Crystal; Symmetry; Case; Functional; Volume [Å³ per atom]; measured
4H-barium rhodate; -; -; DFT (r2SCAN); 13.8; volume = 13.78 Å³/atom (diffraction)
B1 strontium oxide; -; -; r2SCAN+rVV10; 17.0; volume = 17.01 Å³/atom (diffraction)
PbPdTm; P-62m; -; DFT-PBE; 22.5; -
Ni7Yb2; R-3m; -; DFT (r2SCAN); 13.6; -
ZrNiF6; Fm-3m; -; DFT-PBE; 16.5; -
CuNa7F9; R3m; -; DFT (r2SCAN); 12.4; -
alpha-tungsten monoboride; I41/amd; -; DFT (r2SCAN); 10.3; volume = 10.27 Å³/atom (diffraction)
Fe2LiF7; I212121; -; r2SCAN+U; 13.5; -
Mn3Co2F10; C2/m; -; PBE+U; 13.7; -
HgIBr (mercury(II) bromide iodide); P21; -; r2SCAN+D4; 37.0; -
BaI2; Cmce; -; DFT-PBE; 60.0; BaI2 (Pnma): volume = 42.18 Å³/atom (diffraction)
Ni3WC; Pm-3m; -; DFT-PBE; 11.1; -
AuLaO3; Pbcm; -; DFT (r2SCAN); 15.1; volume = 15.02 Å³/atom (diffraction)
GaAlTe3; Cc; -; r2SCAN+rVV10; 31.6; -
BiAs2Te3I3; P31m; -; r2SCAN+rVV10; 34.6; -
Hf2UN4; Cmcm; -; DFT (r2SCAN); 12.6; -
Mo2ScN4; Pnnm; -; DFT (r2SCAN); 11.3; -
L12 LuPt3; Pm-3m; no spin; DFT (r2SCAN); 16.6; LuPt3 (Pm-3m): volume = 16.33 Å³/atom (diffraction)
Na2RbBO3; Pmmn; -; DFT (r2SCAN); 15.1; volume = 13.81 Å³/atom (diffraction)
LiMn3Fe3P4; P-6m2; -; DFT-PBE; 11.8; -
Co2MnP2; I4/mmm; -; DFT (r2SCAN); 12.3; -
Cr2ScK4F12; I41; -; r2SCAN+U; 15.0; -
Sn3Ni3La2Sr; C2/m; -; DFT (r2SCAN); 23.9; -
ZrBa2Na2O5; P4/mmm; -; DFT (r2SCAN); 16.3; -